First-principles data

crystal	space group	case	method	remark	result	experimental value
Li1 Mg2 Pd2 Y3	#166	same cell size and shape as LiY$_{3}$Pd$_{2}$Hg$_{2}$	GGA-PBE	-	density of states within about 0.2 eV of the Fermi level 0.922 states/eV per atom	-
γ′-WCo$_{3}$	-	-	optB88-vdW	-	volume 11.6 Å³/atom	WCo3 (P63/mmc): volume 11.69 Å³/atom (diffraction)
AgAlO2	P63/mmc	+1.5% biaxial strain in the (0001) plane	GGA-PBE	-	electron effective mass 0.50 m_e	-
Co1 Ge3 Pd2 Ti3	#38	-	GGA-PBE	-	formation energy -0.64 eV/atom	-
Cr1 Li1 S2	#164	-	DFT-LDA	not the ground state	volume 14.6 Å³/atom	volume 15.57 Å³/atom (diffraction)
wurtzite GaP	P63mc	-1.5% biaxial strain in the (0001) plane	GFN1-xTB (tight binding)	-	volume 22.0 Å³/atom	unstrained GaP (F-43m): volume 20.24 Å³/atom (diffraction)
AuZn	Pm-3m	on the lattice of MnZn	SCAN	-	density of states within about 0.4 eV of the Fermi level 0.207 states/eV per atom	-
In4AsN3	P-43m	+2.25% uniaxial strain along [111]	GGA-PBE	-	volume 19.1 Å³/atom	-
T′-neodymium cuprate	#139	(001)-plane biaxial strain: -1%	MACE-MPA-0 (machine-learned potential)	-	energy relative to the unstrained cell 2.791 meV/atom; mean in-plane stress, positive in tension -3.239 GPa	-
ordered MgBr$_{1.5}$I$_{0.5}$	#156	+3% [11$\bar{2}$0] uniaxial strain, lateral dimensions fixed	PBE+D3(BJ)	-	lowest optical phonon at the zone centre (negative if imaginary) 17.36 cm⁻¹; mean electronic relative permittivity 3.630	-
Fe2Ni	I4/mmm	+1.6% biaxial strain in the (001) plane	GGA-PBE	-	density of states within about 0.2 eV of the Fermi level 0.830 states/eV per atom; mean Fermi velocity 3.426 10⁵ m/s; spin polarisation near the Fermi level -53.83 %; largest spin moment on one atom 2.594 μB; mean in-plane stress, positive in tension 3.725 GPa	-
niobium arsenide	#109	+3% [100] uniaxial strain, lateral dimensions fixed	GGA-PBE	-	energy relative to the unstrained cell 12.38 meV/atom; uniaxial stress, positive in tension 7.160 GPa	-
Ge1 In1 Sc1 Se4	#119	-	GGA-PBEsol	-	volume 23.4 Å³/atom	-
Li2O	Fm-3m	+1.6% biaxial strain in the (111) plane, other dimensions held	PW91	-	theoretical smallest direct gap 5.130 eV	-
ordered W$_{0.25}$Mo$_{0.75}$O$_{3}$	#6	+5.4% shear, axes [100] and [001]	GGA-PBE	-	hole mass (harmonic mean over directions) 1.817 m_e	-
Al2 Hg1 Li1 Pd4	#166	-	PET-OMat-S (machine-learned potential)	-	shear modulus (Hill average) 27.90 GPa; Young's modulus (Hill average) 77.05 GPa; elastic constant C11 184.2 GPa; elastic constant C12 101.1 GPa; elastic constant C13 84.59 GPa; elastic constant C33 109.9 GPa	-
Li1 N2 Ta1	#166	-	MACE-MPA-0+D3(BJ) (machine-learned potential)	-	formation energy -0.99 eV/atom	-
silicon dioxide	#182	(10$\bar{1}$0)-plane biaxial strain: -1.2%	GGA-PBE	doubtful	shortest distance from Si to its first shell of neighbours 1.606 Å; strain normal to the (10-10) plane 0.264 %	-
Ge1 O5 Zn4	#160	-	SevenNet-0 (machine-learned potential)	-	formation energy -1.31 eV/atom	-
spinel Lu$_{2}$CdS$_{4}$	-	(001)-plane biaxial strain: -0.8%	r²SCAN	-	theoretical smallest direct gap 1.549 eV	unstrained Lu2CdS4 (Fd-3m): band gap 2.5 eV (powder, 300 K, optical)
Ag1 In2 Li1 Te4	#82	-	PBE0@PBE	-	theoretical smallest direct gap 2.234 eV	-
ordered Sn$_{0.5}$Si$_{0.5}$S$_{2}$	#42	-	GGA-PBE	-	density 2.550 g/cm³; mean distance to the nearest neighbour 2.234 Å; lattice constant a 15.25 Å; lattice constant b 15.28 Å; lattice constant c 6.151 Å; mean distance from the S site to its first shell of neighbours 2.245 Å	-
Al8 Cu3 Rh1	#5	-	DFT-LDA	-	lattice constant a 7.596 Å; lattice constant b 5.974 Å; lattice constant c 7.771 Å; density 4.910 g/cm³; mean distance to the nearest neighbour 2.475 Å; β of the conventional cell 102.3 °	-
Co2 Fe2 Ni3 Pd1	#25	-	EAM (force field)	-	shear modulus (Hill average) 54.44 GPa; Young's modulus (Hill average) 145.9 GPa; Poisson's ratio (Hill average) 0.340; longitudinal speed of sound in a polycrystal 4.981 km/s; transverse speed of sound in a polycrystal 2.453 km/s; elastic Debye temperature 360.7 K	-